First-principles data

Crystal	Symmetry	Case	Functional	Remark	Theoretical electronic band gap [eV]	experiment
InGaPAs	No. 5	ordered, space group C2	r2SCAN	-	0.55	-
ZrSn3S8	P-3m1	-	HSE06	-	1.72	-
ScPb2BiO6	No. 38	-	LDA	-	0.00	-
MgCdSiGeO6	No. 146	-	PBE	-	2.77	-
Sb2Se3	No. 62	under biaxial strain of -1% in the (100) plane	PBE0@PBE	-	1.70	unstrained Sb2Se3 (orthorhombic, Pnma): band gap 1.2 eV
Sr2ScMnO5F	Pmmm	-	r2SCAN	not the ground state	0.00	-
PbAs2S4	No. 62	-	r2SCAN	-	0.94	-
MnP-type NiSi	Pnma	-0.5% uniaxial strain along [010]	AM05	-	0.00	unstrained NiSi (Pnma): band gap 0 eV (a metal, no gap)
ZrSe2	Pa-3	-	GFN1-xTB (tight binding)	-	0.17	ZrSe2 (C6 (CdI2 type), P-3m1): optical gap 1.2 eV (298 K)
cubic CaF2	-	-1.5% strain applied along the [110] axis	PBE0@PBE	-	10.24	unstrained CaF2 (Fm-3m): band gap 11.8 eV
B20 CoSi	-	-	vdW-DF	-	0.00	-
cubic CaZrO3	-	3 GPa	HSE06@PBE	-	5.30	-
ScBi2SbTe6	No. 160	+2.4% (0001) biaxial strain, out-of-plane dimension fixed	LDA	-	0.41	-
Ge3Si7	No. 160	under biaxial strain of +1.6% in the (010) plane	HSEsol	-	0.81	Si0.70Ge0.30 (alloy, amorphous): optical gap 1.5 eV (film, hydrogenated amorphous alloy)
WSe3	No. 127	under biaxial strain of -1.5% in the (001) plane	HSE06@PBE	doubtful: the step to a band edge, which was taken from another method's bands, may not hold here	0.79	-
Si2GeSn	No. 156	-4.5% (0001) biaxial strain, out-of-plane dimension fixed	PBEsol	-	0.00	-